{"formula": "LuTaO4", "sg": "#30", "xc": "HSE", "formation energy per atom [eV atom⁻¹]": -3.3}
{"formula": "Ti2AgZn", "sg": "#139", "case": "no spin", "xc": "r²SCAN", "atomic volume [Å3/atom]": 16}
{"formula": "CdVO3", "sg": "#62", "xc": "r2SCAN+U", "density [g/cm^3]": 5.22, "ΔE vs. competing phases [meV atom⁻¹]": -14}
{"formula": "Ti2Cd7B2", "sg": "#187", "xc": "r²SCAN", "atomic volume [Å3/atom]": 17}
{"formula": "BiIrSe3", "sg": "#62", "xc": "HSE", "computed minimum vertical gap between the valence and conduction bands [eV]": 1.60}
{"formula": "WNi2Os3", "sg": "P21/m", "xc": "GGA-PBE", "computed bandgap [eV]": 0.0}
{"formula": "Na2MnS2", "sg": "#72", "xc": "r²SCAN", "total magnetic moment per atom [Bohr magnetons per atom]": 0.0}
{"formula": "Pd7Cd4As6", "sg": "#229", "xc": "r²SCAN", "density [g/cm^3]": 9.20, "ΔE vs. competing phases [meV atom⁻¹]": 92, "E_coh per atom [eV atom⁻¹]": 3.26, "electronic DOS g(EF) [per eV per atom]": 0.45}
{"formula": "Cs3Fe2O5", "sg": "C2", "xc": "r2SCAN+U", "atomic volume [Å3/atom]": 20}
{"formula": "AgRuF4", "sg": "#14", "xc": "r²SCAN", "formation energy per atom [eV atom⁻¹]": -1.6}
{"formula": "Sr2Co2O5", "sg": "Pmc21", "xc": "r2SCAN+U+rVV10", "max. AM spin splitting [eV]": 0.17, "average AM spin splitting [eV]": 0.017, "altermagnetic (AM) stabilisation energy ΔE = min(E_non-AM) − min(EAM) [meV per magnetic atom]": 21.4}
{"formula": "Cs2AgMoCl6", "sg": "#225", "xc": "r2SCAN+rVV10", "formation energy per atom [eV atom⁻¹]": -1.7}
{"formula": "Fe2Be3Ga", "sg": "#166", "xc": "r²SCAN", "shear modulus [GPa]": 137, "tensile modulus [GPa]": 315}
{"formula": "Rb2PdH2", "sg": "#139", "xc": "HSE", "atomic volume [Å3/atom]": 24}
{"formula": "ScHfFe4", "sg": "#166", "xc": "r²SCAN", "formation energy per atom [eV atom⁻¹]": -0.2}
{"formula": "K3FeO4", "sg": "I-42m", "xc": "GGA-PBE", "atomic volume [Å3/atom]": 19, "observed": "K3FeO4 (Pnma): volume = 17.15 Å³/atom (diffraction)"}